Computed values

Cu₂Mg₂Sr₃As₄ (space group P-3m1, #164) | r2SCAN0 | calculated largest energy gap near the Fermi level 1.805 eV | calculated E_gap (HOMO-LUMO) 1.805 eV
RbKAu2S2 (space group Amm2), P substituting for S (6-fold site), 1 in 8 | LDA | calculated largest energy gap near the Fermi level 1.407 eV | calculated E_gap (HOMO-LUMO) 0.067 eV
Ga₃B₄P₇ (space group I-4m2, #119), substitutional Ge on the Ga site (site 2 of 2), 16.7% Ge doping | HSE | calculated largest energy gap near the Fermi level 0.560 eV | calculated E_gap (HOMO-LUMO) 0.000 eV
VMgO₂ (space group I4₁/amd, #141), substitutional Mo on the vanadium site, 1 out of 8 | LC-ωPBE | calculated largest energy gap near the Fermi level 7.299 eV | calculated E_gap (HOMO-LUMO) 7.299 eV | net spin magnetisation per cell 1 μ_B | largest on-site spin moment 2.389 μ_B
SrP₄ (space group P2₁/c, #14), neutral P monovacancy (3-fold site), supercell of 30 atoms | HSE | calculated largest energy gap near the Fermi level 1.034 eV | calculated E_gap (HOMO-LUMO) 1.034 eV | net spin magnetisation per cell 1 μ_B | largest on-site spin moment 0.236 μ_B
rhombohedral barium metatitanate, substitutional Rh on the Ti site, 1 out of 7 | GGA-PBEsol | calculated largest energy gap near the Fermi level 1.569 eV | calculated E_gap (HOMO-LUMO) 0.000 eV; vs experiment: undoped BaTiO3 (tetragonal perovskite): band gap = 3.2 eV (approximate value)
AgNCO (space group P2₁/m, #11), substitutional Ge on the Ag site, 1 out of 8 | DD-r2SCANH (remark: doubtful) | calculated largest energy gap near the Fermi level 2.308 eV
RhRb₃F₆ (space group P-1, #2), neutral Rb monovacancy (7-fold site), supercell of 30 atoms | DD-RSH-CAM (remark: doubtful) | calculated largest energy gap near the Fermi level 4.405 eV
rock-salt stannous selenide (space group Fm-3m, #225) | HSE12 (remark: doubtful: the k-points may have missed a band edge, or a crossing of bands) | calculated largest energy gap near the Fermi level 0.290 eV | calculated E_gap (HOMO-LUMO) 0.290 eV; vs experiment: SnSe (orthorhombic GeS type, Pnma): band gap = 0.9 eV
MnTi₂F₉ (space group P-3m1, #164), substitutional Zr on the Ti site, 25% Zr doping | HSE | calculated largest energy gap near the Fermi level 1.687 eV | calculated E_gap (HOMO-LUMO) 1.606 eV | net spin magnetisation per cell 12 μ_B | largest on-site spin moment 4.434 μ_B
Cd₆MgTe₇ (space group Imm2, #44), neutral interstitial Li, supercell of 28 atoms | HSE | calculated largest energy gap near the Fermi level 1.539 eV | calculated E_gap (HOMO-LUMO) 0.000 eV
chalcopyrite magnesium silicon diphosphide, substitutional Ir on the Mg site, 1 out of 10 | HSE (remark: doubtful) | calculated largest energy gap near the Fermi level 0.497 eV; vs experiment: undoped MgSiP2 (chalcopyrite, I-42d): band gap = 2.34 eV (UV-vis-NIR transmittance)
Co₂Rb₅O₄ (space group P-1, #2), substitutional Fe on the Co site (3-fold site), 1 out of 8 | HSE (remark: doubtful) | calculated largest energy gap near the Fermi level 2.287 eV
Y₂CS (space group R-3m, #166), neutral C monovacancy, supercell of 28 atoms | TASK | calculated largest energy gap near the Fermi level 0.305 eV | calculated E_gap (HOMO-LUMO) 0.000 eV
InSc₂N₃ (space group Cmcm, #63), substitutional Sn on the In site, 12.5% Sn doping | vdW-DF3-opt1 | calculated largest energy gap near the Fermi level 0.849 eV | calculated E_gap (HOMO-LUMO) 0.000 eV
CaPb4S5 (space group Immm), neutral Ca-on-Pb antisite (site 2 of 2), 30-atom cell | rMGGAC | calculated largest energy gap near the Fermi level 1.506 eV | calculated E_gap (HOMO-LUMO) 1.506 eV
Pb₇S₅SeTe (space group Imm2, #44), neutral Te on the Pb site (site 7 of 7), supercell of 28 atoms | HSE | calculated largest energy gap near the Fermi level 0.662 eV | calculated E_gap (HOMO-LUMO) 0.662 eV | net spin magnetisation per cell 0.000 μ_B | largest on-site spin moment 0.000 μ_B
Ca2VO3 (space group C2/m), Cr substituting for V, 1 in 8 | HSE | calculated largest energy gap near the Fermi level 2.918 eV | calculated E_gap (HOMO-LUMO) 2.918 eV | net spin magnetisation per cell 1 μ_B | largest on-site spin moment 3.378 μ_B
ZnYCsSe₃ (space group Cmcm, #63), substitutional N on the Se site (4-fold site), 1 out of 18 | DD-RSH-CAM | calculated largest energy gap near the Fermi level 2.978 eV | largest on-site spin moment 0.216 μ_B; vs experiment: undoped ZnYCsSe3 (Cmcm): band gap = 2.29 eV ((001) face, optical)
RbScO2 (space group I-42d), Zr substituting for Sc, 1 in 8 | HSE | calculated largest energy gap near the Fermi level 4.726 eV | calculated E_gap (HOMO-LUMO) 0.000 eV
Zn₂MgS₃ (space group P31m, #157), substitutional Br on the S site (next to 4 Zn), 1 out of 18 | LDA | calculated largest energy gap near the Fermi level 2.155 eV | calculated E_gap (HOMO-LUMO) 0.000 eV
MnCs₃H₅ (space group I4/mcm, #140) | B3PW91 | calculated largest energy gap near the Fermi level 3.631 eV | calculated E_gap (HOMO-LUMO) 3.631 eV | largest on-site spin moment 4.381 μ_B
GeGaSbSe, 2D form | HSE12s | calculated largest energy gap near the Fermi level 1.463 eV | calculated E_gap (HOMO-LUMO) 1.463 eV
Ge3Si3N8 (space group Cc), neutral N vacancy (site 6 of 8), 28-atom cell | PBE0 (remark: doubtful) | calculated largest energy gap near the Fermi level 2.049 eV
Hg3Zn5SSe7 (space group Pm) | HSEsol | calculated largest energy gap near the Fermi level 1.075 eV | calculated E_gap (HOMO-LUMO) 1.075 eV
elemental silicon (space group P2₁/m, #11), neutral Si vacancy (site 1 of 9), supercell of 36 atoms | LDA (remark: doubtful: the cell, or its vacuum, may be too small for this result) | calculated largest energy gap near the Fermi level 0.659 eV | calculated E_gap (HOMO-LUMO) 0.659 eV; vs experiment: undoped Si (diamond, Fd-3m): band gap = 1.11 eV (298 K)
copper(I) tetracyanoborate (space group P-43m, #215), substitutional As on the N site, 1 out of 16 | HSE | calculated largest energy gap near the Fermi level 4.020 eV | calculated E_gap (HOMO-LUMO) 4.020 eV
Zr2Sn2PtS10 (space group P-3m1), Sc substituting for Zr, 1 in 6 | r2SCAN+D3(BJ) | calculated largest energy gap near the Fermi level 0.489 eV | calculated E_gap (HOMO-LUMO) 0.000 eV
silver aluminum ditelluride (space group I-42d, #122) | AM05 | calculated largest energy gap near the Fermi level 1.309 eV | calculated E_gap (HOMO-LUMO) 1.309 eV; vs experiment: band gap = 2.3 eV
HfMnF₆ (space group Fm-3m, #225), neutral Hf on the Mn site, supercell of 32 atoms | HSE (remark: doubtful: the run may have ended in a false, metastable or unconverged electronic or spin state) | calculated largest energy gap near the Fermi level 4.687 eV | calculated E_gap (HOMO-LUMO) 0.000 eV
ordered PbSe₀.₅Te₀.₅ (space group R3m, #160), substitutional Sb on the Se site, 1 out of 7 | revM11 (remark: doubtful: the k-mesh, or the interpolation on it, may be too coarse) | calculated largest energy gap near the Fermi level 3.273 eV | calculated E_gap (HOMO-LUMO) 3.273 eV; vs experiment: undoped PbSe0.5Te0.5 (alloy, Fm-3m): band gap = 0.3 eV (300 K, optical gap)
CdCu₂SiSe₂Te₂ (space group C2, #5), substitutional Bi on the Si site, 1 out of 5 | HSE | calculated largest energy gap near the Fermi level 0.790 eV | largest on-site spin moment 0.146 μ_B